Computed values

1. ScSbSTe2 in Imm2, No. 44: DFT-PBEsol average volume per atom 28.5 Å^3/atom
2. cubic BaNbO3: PET-MAD-S 1.6 (machine-learned potential) average volume per atom 13.8 Å^3/atom; vs measured: volume 13.18 Å³/atom (diffraction)